Simulation summary

r2SCAN predicts that MnSnF6 (space group P-1) has a V/N of 14.5 Å³/atom. Experimentally, MnSnF6 (R-3) has a volume of 14.93 Å³/atom (diffraction). HSE06 predicts that Cd5HgS3TeSe2 (space group Cm) (-2.4% biaxial strain in the (001) plane) has a theoretical smallest direct gap of 0.995 eV, an energy relative to the unstrained structure of 7.569 meV per atom and an avg. in-plane stress (+ = tension) of -1.702 GPa. HISS predicts that Ge13SiC2 (space group Cm) (-1% uniaxial strain along [001]) has a V/N of 19.0 Å³/atom. r2SCAN+D3(BJ) gives C20H10N2 (space group P-1) (at 1.5 GPa) a longest center-to-vertex distance in the H coordination polyhedron of 1.084 Å and a change in cell volume of -8.269 %. HSE06 predicts that BeZn3Se2Te2 (space group Pmm2) has a theoretical electronic band gap of 2.34 eV. PBEsol gives Pb6SnO8 (space group Fm-3m) a longitudinal sound velocity vl (polycrystalline) of 4.007 km/s, a vt (polycrystal) of 2.097 km/s and a Debye temperature ΘD from the average sound velocity of 267.6 K. EAM (force field) predicts that L12 Fe3Pt (space group Pm-3m) (+4.5% uniaxial strain along [110], other dimensions held) has an energy relative to the unstrained structure of 16.60 meV per atom and a σ (uniaxial, tension positive) of 9.463 GPa. PBEsol predicts that RuCo3Si8 (space group Cmmm) has a ΔEf of -0.51 eV per atom. r2SCAN predicts that Li2HgSiSSe3 (space group P1) (P1 order with 50% unlike pairs) (remark: doubtful) has a harmonic mean of the directional hole effective masses of 0.813 m₀. HISS predicts that tin difluoride (space group P4/nmm) (on the lattice of PbF2) has a theoretical smallest direct gap of 4.713 eV. SCAN+rVV10 predicts that CaCoRuGe2 (space group I-4m2) (+2.4% uniaxial strain along [001], other dimensions held) has an average DOS within approximately ±0.2 eV of the Fermi level of 0.573 states/eV per atom. HSE06 gives wurtzite zinc monoxide (space group P63mc) (+2.4% biaxial strain in the (10-10) plane) a theoretical electronic band gap of 2.33 eV. Experimentally, unstrained ZnO (adamantine, P63mc) has a band gap of 3.3 eV (300 K). PBEsol gives Pt2CoAl2 (space group I4/mmm) a V/N of 14.0 Å³/atom. HSE06 predicts that Sr3RhC3P2N (space group Pm) has a mass density of 3.672 g/cm³, a ⟨dNN⟩ of 1.922 Å, a lattice constant a of 9.236 Å, a lattice constant b of 5.679 Å, a lattice constant c of 9.247 Å and a β (conventional cell) of 117.0 degrees. SCAN predicts that chalcopyrite CuAlSe2 (space group I-42d) (+0.5% uniaxial strain along [001]) has a theoretical smallest direct gap of 1.474 eV. Measurements on unstrained CuAlSe2 (I-42d) find a band gap of 2.67 eV (295 K). PBEsol predicts that CoRu6 (space group R-3m) has an average DOS within approximately ±0.2 eV of the Fermi level of 1.202 states/eV per atom, a DOS spin polarization near EF of -3.66 % and a maximum spin magnetic moment on a single atom of 1.173 μB.